{"formula": "In2ZnO2Se2", "sg": "C2, no. 5", "xc": "SevenNet-0 (machine-learned potential)", "Voigt–Reuss–Hill shear modulus [GPa]": 13.63, "modulus of elasticity (Hill average) [GPa]": 37.32, "Poisson's ratio νH in the Hill approximation": 0.369, "longitudinal acoustic velocity (polycrystalline average) [km/s]": 3.616, "transverse sound velocity vt of the polycrystalline aggregate [km/s]": 1.646, "Debye characteristic temperature from elastic data [K]": 194.6}
{"formula": "CdBe4Te5", "sg": "I-4m2, no. 119", "xc": "DFT-r2SCAN", "ΔEf [eV per atom]": -0.45}
{"formula": "HgCd5Se4Te2", "sg": "P3m1, no. 156", "case": "+3% uniaxial strain parallel to [11-20]", "xc": "DFT-HSE06", "computed smallest valence-to-conduction band gap at the same k-point [eV]": 0.477, "strain-induced change in total energy [meV/atom]": 3.604, "uniaxial tensile stress (negative in compression) [GPa]": 1.232}
{"formula": "Y2VAsO8", "sg": "I-4m2", "xc": "DFT-r2SCAN", "conduction-band effective mass [m_e]": 2.19}
{"formula": "H2InBr5", "sg": "P1, no. 1", "xc": "r2SCAN+D4", "computed band gap [eV]": 3.29}
{"formula": "MgZnSeTe", "sg": "R3m", "xc": "DFT-PBEsol", "volume per atom [Å3/atom]": 27.2}
{"formula": "NaCl-type indium monoselenide", "xc": "PBEsol+SOC", "volume per atom [Å3/atom]": 24.5}
{"formula": "PbGe3Se2Te2", "sg": "Cm", "xc": "DFT (LDA)", "ΔEf [eV per atom]": -0.20}
{"formula": "Pt3CaB", "sg": "P4mm, no. 99", "xc": "r2SCAN+D3(BJ)-ATM", "computed band gap [eV]": 0.00}
{"formula": "chalcopyrite cadmium tin arsenide", "xc": "DFT-PBEsol", "remark": "doubtful: differences from other cells or methods may come from unequal k-meshes, smearings or other settings", "lowest optical phonon frequency at Γ (imaginary shown as negative) [cm-1]": 40.07}
{"formula": "CSbO3", "sg": "R-3m, no. 166", "xc": "rVV10", "lowest optical phonon frequency at Γ (imaginary shown as negative) [cm-1]": -115.8}
{"formula": "Sn5CaTe6", "sg": "C2/m, no. 12", "xc": "DFT-PBEsol", "volume per atom [Å3/atom]": 31.4}
{"formula": "Sc3CuN2S2", "sg": "P-4m2, no. 115", "xc": "DFT-r2SCAN", "volume per atom [Å3/atom]": 16.8}
{"formula": "In4IrPdLa2", "sg": "Amm2, no. 38", "xc": "vdW-DF-cx", "near-Fermi-level density of states (DOS, window half-width ≈ 0.2 eV) [states/eV per atom]": 0.657}
{"formula": "scandium oxybromide (ScOBr)", "sg": "Pmmn, no. 59", "measured": "volume = 20.36 Å³/atom (293 K, diffraction)", "xc": "r2SCAN+D3(BJ)-ATM", "volume per atom [Å3/atom]": 20.3}
{"formula": "NaMgTeI", "sg": "P3m1", "xc": "DFT-PBEsol", "lowest optical phonon frequency at Γ (imaginary shown as negative) [cm-1]": 40.25, "orientationally averaged electronic relative permittivity εr,∞": 4.601, "isotropic average of the lattice thermal conductivity tensor at 300 K [W m-1 K-1]": 1.023, "in-plane (⊥ c) lattice thermal conductivity at 300 K [W m-1 K-1]": 1.095, "c-axis κ_lat at 300 K [W m-1 K-1]": 0.878, "average lattice thermal conductivity of the isotopically pure crystal at 300 K [W m-1 K-1]": 1.032}
{"formula": "SrNb2Si2C", "sg": "P4/mmm", "xc": "DFT-r2SCAN", "c-axis resistivity scaling figure of merit (ρ0λ) [10⁻¹⁶ Ω m²]": 48.16}
{"formula": "Sr4MgAg", "sg": "P4/mmm", "case": "on the lattice of Ca4MgAg", "xc": "DFT-r2SCAN", "phonon-induced electrical resistivity parallel to the basal plane at 300 K [μΩ cm]": 28.94, "phonon-limited resistivity along the c axis at 300 K [μΩ cm]": 31.37, "λ": 0.354, "electron mean free path λ (300 K) [nm]": 6.262}
{"formula": "Fe4TiMg", "sg": "F-43m, no. 216", "xc": "DFT-r2SCAN", "remark": "doubtful", "lattice parameter along the a axis [angstrom]": 6.888, "crystal density [g/cm^3]": 6.006, "mean nearest-neighbour distance [angstrom]": 2.571}
{"formula": "Cu3BaO4", "sg": "Cmmm, no. 65", "xc": "DFT-HSE06", "remark": "doubtful", "computed band gap [eV]": 2.60}
{"formula": "Ba3V2O8", "sg": "R-3m", "measured": "volume = 15.88 Å³/atom (diffraction)", "xc": "AM05", "volume per atom [Å3/atom]": 15.7}
{"formula": "B3As2Sb", "sg": "I-4m2, no. 119", "case": "under 10 GPa", "xc": "DFT-r2SCAN", "lattice parameter along the a axis [angstrom]": 3.415, "lattice parameter c [angstrom]": 14.55, "crystal density [g/cm^3]": 5.952, "mean nearest-neighbour distance [angstrom]": 2.072, "shortest B nearest-neighbour distance [angstrom]": 2.048, "distance from B to its farthest first-shell neighbor [angstrom]": 2.180}
{"formula": "MnHfBr6", "sg": "R-3", "xc": "WC", "maximum atom-resolved spin moment [μB]": 4.473}
{"formula": "Pt2Na3KH4", "sg": "P-4m2, no. 115", "xc": "DFT-r2SCAN", "lowest optical phonon frequency at Γ (imaginary shown as negative) [cm-1]": 56.26, "orientationally averaged electronic relative permittivity εr,∞": 4.068, "static refractive index n(0) averaged over directions": 2.017}